r2SCAN+D3(BJ) run on SrIn₄ [I4/mmm] finished: volume = 29 Å³/atom
r2SCAN meta-GGA run on CaC₂-I [I4/mmm], uniaxial strain ε = +1.5% along [110] finished: calculated min. direct gap = 2.724 eV
GW (G₀W₀@PBE) run on GaBP₂ [P3m1], biaxial ε∥ = +1%, (0001) plane finished: calculated min. direct gap = 1.684 eV
r2SCAN meta-GGA run on moissanite-6H (SiC) finished: me* = 0.59 mₑ; vs experimental value: electron mass = 0.61 m_e (6H)
HSE06@PBE run on Ga2AlN3 [Imm2] finished: calculated min. direct gap = 3.789 eV; vs experimental value: Ga2AlN3 (alloy, P63mc): band gap = 4.09 eV (film, photoluminescence peak)
DFT (PBE) run on Mo₂SiP [P-6m2] finished: DOS near EF (about ±0.2 eV) = 0.472 states/eV per atom, average Fermi velocity = 4.278 10⁵ m/s
DFT-LDA run on Ba [Im-3m], at 3 GPa finished: average Fermi velocity = 4.969 10⁵ m/s, direction-averaged Drude plasma frequency = 4.402 eV, orientation-averaged ρλ product = 14.83 10⁻¹⁶ Ω m²
PET-OMAD-S (machine-learned potential) run on ordered Ga₀.₅Al₀.₅N [R3m] finished: elastic tensor component C44 = 92.81 GPa, Poisson's ratio νH in the Hill approximation = 0.260, Vickers hardness HV from an empirical formula = 16.20 GPa, polycrystalline longitudinal elastic wave velocity vl = 8.363 km s⁻¹, transverse wave speed cT in a polycrystalline solid = 4.761 km s⁻¹, Debye temperature ΘD from the average sound velocity = 709.8 K
DFT (PBEsol) run on Ru₃OsAl₈ [Immm] finished: volume = 14 Å³/atom
DFT (PBE) run on hcp Mg [P63/mmc], +3% biaxial strain in the (10-10) plane (remark: without LO-TO splitting) finished: maximum zone-center phonon frequency (no LO-TO splitting) = 245 1/cm; vs experimental value: unstrained Mg (hcp, P63/mmc): highest zone-centre phonon = 7.23 THz (290 K, Γ3+ mode, from force-constant fit to measured phonon data)
BLYP run on AgAl [P-3m1] finished: average Fermi velocity = 8.921 10⁵ m/s
DFT (PBE) run on rutile SnO₂ [P4₂/mnm], under an applied pressure of 8 GPa finished: volume = 12 Å³/atom; vs experimental value: SnO2 (P42/mnm) at ambient pressure: volume = 11.92 Å³/atom (diffraction)
PET-OMAD-S (machine-learned potential) run on AgMgPdSn [F-43m], constrained to the LiMgPdSn lattice (remark: without LO-TO splitting) finished: maximum zone-center phonon frequency (no LO-TO splitting) = 245 1/cm
DFT (PBEsol) run on TaRhCoAl [P4mm] finished: bulk elastic modulus = 226 GPa
r2SCAN meta-GGA run on fluorite CdF₂ [Fm-3m], under an applied pressure of 3 GPa finished: me* = 0.40 mₑ; vs experimental value: CdF2 (Fm-3m) at ambient pressure: electron mass = 0.4 m_e
DFT (PBEsol) run on Ta2CSi [Pmm2] finished: frequency of the lowest Γ-point optical mode (negative values denote imaginary frequencies) = 108.5 1/cm
DFT (PBEsol) run on Heusler ZrCu₂In finished: bulk elastic modulus = 133 GPa
DFT (PBE) run on rock-salt YS finished: volume = 21 Å³/atom; vs experimental value: volume = 20.65 Å³/atom (diffraction)
r2SCAN meta-GGA run on Au finished: intrinsic resistivity at 300 K = 3 μΩ cm; vs experimental value: resistivity = 2.35 μΩ cm (bulk)
DFT (PBE) run on delta-TiH2 [Fm-3m] finished: volume = 7 Å³/atom; vs experimental value: volume = 7.25 Å³/atom (diffraction)
MACE-MPA-0 (machine-learned potential) run on Ti₂InB [P6₃/mmc] finished: bulk elastic modulus = 126 GPa
DFT-LDA run on geikielite (MgTiO₃) [R-3] (remark: doubtful) finished: me* = 3.31 mₑ
PET-OMAD-S (machine-learned potential) run on rock-salt ZrC [Fm-3m], +1.5% biaxial strain in the (001) plane finished: energy difference ΔE with respect to the unstrained lattice = 9.541 meV atom⁻¹, mean in-plane stress σ∥ (positive = tensile) = 7.814 GPa
HSE06 hybrid DFT run on LiPbF₃ [Pm-3m], constrained to the LiBaF₃ lattice finished: calculated band-gap energy = 5.2 eV